{"compound": "InLaF6", "space_group": "Fm-3m", "system": "+1% biaxial strain in the (001) plane", "method": "hybrid DFT (HSE06)", "computed direct band gap [eV]": 8.197, "energy relative to the unstrained structure [meV atom⁻¹]": 2.608, "mean biaxial stress (tension positive) [GPa]": 1.905}
{"compound": "CuCd5", "space_group": "Pmmm", "system": "on the lattice of Ag5Cu", "method": "vdW-DF-cx", "computed VBM–CBM gap [eV]": 0.0}
{"compound": "wurtzite BN", "system": "+1.12% shear strain between [1-100] and [11-20]", "method": "optPBE-vdW", "energy relative to the unstrained structure [meV atom⁻¹]": 0.936, "stress in shear [GPa]": 4.417}
{"compound": "CdGaAlSeS2Te", "space_group": "P1", "method": "DFT (r2SCAN)", "lowest optical phonon frequency at Γ (imaginary shown as negative) [cm-1]": 59.80, "⟨ε_∞⟩": 6.002, "polarization-averaged long-wavelength refractive index": 2.450}
{"compound": "BaSbAs", "space_group": "Amm2", "system": "at 1.5 GPa", "method": "hybrid DFT (HSE06)", "computed VBM–CBM gap [eV]": 0.0}
{"compound": "Mn2CaP2", "space_group": "P-3m1", "system": "+1.5% uniaxial strain along [0001]", "method": "DFT-PBEsol", "cell volume per atom [Å3/atom]": 16}
{"compound": "β1-Ni3Si", "method": "OFR2", "E_form [eV atom⁻¹]": -0.5, "expt.": "formation enthalpy -149 kJ/mol (298 K)"}
{"compound": "antifluorite Li2O", "system": "-4.5% biaxial strain in the (110) plane, other dimensions held", "method": "PET-OMat-S (machine-learned potential)", "energy relative to the unstrained structure [meV atom⁻¹]": 23.45, "mean biaxial stress (tension positive) [GPa]": -11.29}
{"compound": "Zn3Al", "space_group": "R-3m", "system": "+1.5% biaxial strain in the (0001) plane", "method": "DFT-PBEsol", "lowest optical phonon frequency at Γ (imaginary shown as negative) [cm-1]": 96.39}
{"compound": "Li3MoO3F3", "space_group": "R3", "system": "at 1.5 GPa", "method": "PET-OMAD-S (machine-learned potential)", "cell volume per atom [Å3/atom]": 10}
{"compound": "ordered LaW2Si0.5Ge1.5C", "space_group": "I4mm", "system": "+1.6% uniaxial strain along [110], other dimensions held", "method": "rMS-RPBEl", "density of electronic states g(E) within roughly 0.4 eV on either side of the Fermi level [states/eV per atom]": 0.452}
{"compound": "CrTa3", "space_group": "P4/mmm", "method": "DFT-PBEsol", "c13 [GPa]": 168.8, "c33 [GPa]": 311.8, "c44 [GPa]": 56.44, "polycrystalline Poisson's ratio ν (Hill average)": 0.373, "aggregate compressional wave velocity V_P [km/s]": 4.398, "shear sound speed (polycrystalline) [km/s]": 1.981}
{"compound": "Pd5Rh", "space_group": "P4/mmm", "system": "-1% biaxial strain in the (100) plane", "method": "PET-OMat-S (machine-learned potential)", "energy relative to the unstrained structure [meV atom⁻¹]": 2.258, "mean biaxial stress (tension positive) [GPa]": -2.416}
{"compound": "CuAgGe2N2O2", "space_group": "Pm", "method": "mBEEF", "electron effective mass m* [mₑ]": 0.45}
{"compound": "Zn2Cu6N", "space_group": "P4/mmm", "method": "SevenNet-0 (machine-learned potential)", "E_form [eV atom⁻¹]": 0.1}
{"compound": "Pb3Au6Nb2Ta", "space_group": "Cmmm", "method": "hybrid DFT (HSE06)", "E_form [eV atom⁻¹]": 0.0}
{"compound": "Ta2ZrC", "space_group": "Cmmm", "method": "DFT (r2SCAN)", "unit cell dimension a [angstrom]": 4.835, "b lattice parameter [angstrom]": 8.730, "c lattice constant [angstrom]": 3.085, "calculated density [g/cc]": 11.86, "average nearest-neighbour interatomic distance [angstrom]": 2.211, "minimum first-shell distance around C [angstrom]": 2.142}
{"compound": "BaBiAsO6", "space_group": "P312", "method": "hybrid DFT (HSE06)", "computed VBM–CBM gap [eV]": 3.2}
{"compound": "AlGa2B2N5", "space_group": "Cm", "method": "DFT-PBEsol", "static k value": 10}
{"compound": "Ta2Co", "space_group": "I4/mcm", "method": "EAM (force field)", "cell volume per atom [Å3/atom]": 16, "expt.": "volume 15.49 Å³/atom (diffraction)"}
{"compound": "D022 Al3Ta", "system": "+2.25% shear strain between [100] and [001]", "method": "DFT-PBEsol", "lowest optical phonon frequency at Γ (imaginary shown as negative) [cm-1]": 162.7}
{"compound": "As4O2SeS3", "space_group": "P1", "method": "HISS", "remark": "doubtful: it includes the strain energy of another functional's geometry", "mixing energy relative to As2OS2 and As2OSe2 in the P1 structure [meV atom⁻¹]": 5.999}
{"compound": "Cd4CsP2As", "space_group": "P4/mmm", "method": "SevenNet-0+D3(BJ) (machine-learned potential)", "remark": "without LO-TO splitting", "ω_max(Γ) [cm-1]": 255}
{"compound": "PbAu2BaTe4", "space_group": "I222", "method": "PET-MAD-S 1.6 (machine-learned potential)", "lowest optical phonon frequency at Γ (imaginary shown as negative) [cm-1]": 17.90}